First-principles data

1. KYS2 in R-3m, (11-20) face, 4.1 Å thick film: r²SCAN ionization energy 5.56 eV
2. ZnAlGaSe4 in I-4: PBE computed widest gap near the Fermi level 1.999 eV, computed gap between filled and empty levels 1.999 eV
3. TiSnS4 in P-3m1, chlorine on the sulfur site (next to 3 Ti), on 1 of 16 sublattice sites: rSCAN (remark: doubtful) net spin moment of the cell 0.125 μB, largest spin moment on one atom 0.040 μB
4. HfZrSe3Te in Pm, 2D slab, 1 monolayer: PBE work function 4.90 eV
5. romarchite (SnO): LDA (remark: doubtful: the gap is so narrow that the bands may be crossed or inverted) computed smallest direct gap 1.857 eV; vs experiment: smallest direct gap 2.5 eV
6. In6AsSb5 in P3m1: PET-MAD-S 1.6 (machine-learned potential) elastic constant C44 18.94 GPa, Poisson's ratio (Hill average) 0.293, Vickers hardness (empirical estimate) 3.279 GPa
7. WC-type WN, (11-20) face, 8.6 Å thick film: PBE mean distance to the nearest neighbour 2.136 Å, distance between the film's outermost nuclei 7.035 Å, shortest distance between two atoms 2.096 Å
8. Ge2Sb2Se5 in Cm, (010) face, 11.2 Å thick film: LDA computed smallest direct gap 0.531 eV
9. Ag2Se in P212121, (100) surface, 9.0 Å film: TPSS electron affinity 4.15 eV
10. BaAu5 in P6/mmm, calcium on the barium site, on 1 of 6 sublattice sites: r²SCAN (remark: doubtful: the k-mesh, or the interpolation on it, may be too coarse) lattice constant a 5.814 Å, lattice constant c 4.512 Å
11. HfCoSi in F-43m, (110) face, 10.1 Å thick film: PBEsol surface energy 1.92 J/m2
12. NdMn6SiGe5 in P-6m2: PBE density of states within about 0.4 eV of the Fermi level 0.903 states/eV per atom, spin polarisation near the Fermi level 38.95 %, largest spin moment on one atom 2.762 μB, energy of mixing from NdMn6Ge6 and NdMn6Si6 in the P6/mmm structure -5.866 meV/atom
13. TiMo, thin (010)-oriented layer, approximately 12 Å thick, {110} in cubic notation, with aluminum replacing the outermost titanium: r²SCAN computed band gap 0.00 eV
14. Lu2GaAlO6 in C2/m: PBE+D3(BJ) (remark: doubtful: it includes the strain energy of another functional's geometry) formation energy -3.01 eV/atom
15. Ga2NAs in P3m1, (11-20) surface, 7.3 Å film: PBE ionization energy 4.98 eV
16. Li4TaBiNb2O12 in R3: HSEsol computed band gap 3.33 eV
17. Pt2GeSi in Cm: r²SCAN density of states within about 0.4 eV of the Fermi level 0.234 states/eV per atom
18. Mn3Ir in P6_3/mmc, (0001) face, 8.0 Å thick film: CHGNet 0.3.0 (machine-learned potential) surface energy 1.31 J/m2
19. Sr2TiO4 in Immm, neutral oxygen vacancy (site 3 of 3), (100) biaxial strain ε = -0.75%, 35-atom cell, relative to the pure elements: r²SCAN (remark: doubtful) formation energy 6.16 eV
20. Cs2TeBr3Cl3 in Fmm2: PBE+D3(BJ) mean electron effective mass 0.52 m_e
21. Ga2AlInS6 in R3: PBEsol hole mass (harmonic mean over directions) 0.600 m_e, shear modulus (Hill average) 34.63 GPa, Young's modulus (Hill average) 92.28 GPa, highest zone-centre vibration of the computed cell 367.7 cm⁻¹, energy of mixing from GaAlS3 and GaInS3 in the R-3 structure 13.02 meV/atom, Poisson's ratio (Hill average) 0.332
22. ScCu3In2O6 in C2/m, (010) face, 9.8 Å thick film: r2SCAN+rVV10 electron affinity 3.53 eV
23. In2AlP3 in I-4m2, (100) face, 4.1 Å thick film: PW91 ionization energy 5.36 eV
24. CaPd2Ge2 in I4/mmm: WC density of states within about 0.4 eV of the Fermi level 0.516 states/eV per atom
25. LiGe2N3 in Cmc2_1, neutral germanium vacancy, cell size N_atoms = 36: HSE06 computed widest gap near the Fermi level 1.884 eV, computed gap between filled and empty levels 0.917 eV, net spin moment of the cell 4 μB, largest spin moment on one atom 1.178 μB; vs experiment: undoped LiGe2N3 (Cmc21): band gap 4.16 eV
26. NbWS3Te in P3m1: LDA (remark: doubtful) density of states within about 0.4 eV of the Fermi level 0.486 states/eV per atom
27. GaAl2P3 in P3m1, (11-20) face, 3.9 Å thick film: HSE06 computed band gap 2.87 eV
28. PbSnO3 in Cmcm: r²SCAN volume 14.1 Å³/atom; vs experiment: PbSnO3 (Fd-3m): volume 15.39 Å³/atom (diffraction)
29. W4CrN5 in Amm2, oxygen on the nitrogen site (site 3 of 5), 20% O-doped: r²SCAN density of states within about 0.4 eV of the Fermi level 0.405 states/eV per atom, spin polarisation near the Fermi level 17.05 %, net spin moment of the cell 3.496 μB
30. Cd5ZnSeTe5 in P3m1, arsenic on the tellurium site (site 4 of 5), on 1 of 15 sublattice sites: PBEsol substitution energy 1.33 eV
31. IrO2, neutral oxygen vacancy in a sheet, cell size N_atoms = 36: PBEsol computed gap between filled and empty levels 0.000 eV
32. Ru2NiSi6 in Immm: PBE lattice constant a 3.850 Å, lattice constant b 6.030 Å, lattice constant c 11.14 Å, density 5.514 g/cm³, mean distance to the nearest neighbour 2.351 Å, shortest distance between two atoms 2.301 Å